Q: What does r2SCAN+U give for ScTiVO4 [P4122]?
A: The volume per atom is 11.7 Å³/atom.

Q: What does r2SCAN+rVV10 give for white P [P-1]?
A: The volume per atom is 26.1 Å³/atom.
When it is measured, the volume is 26.47 Å³/atom (158 K, diffraction).

Task: estimate the r2SCAN meta-GGA result for cubic CuLiTe [F-43m].
Answer: formation energy per atom -0.56 eV/atom

Task: estimate the r2SCAN+U result for monoclinic CuKMg3O12V3 [C2/c].
Answer: site magnetic moment (max.) 0.64 μB, saturation magnetization 0.00 T and E(lowest non-FM order) − E(FM) -1 meV per magnetic atom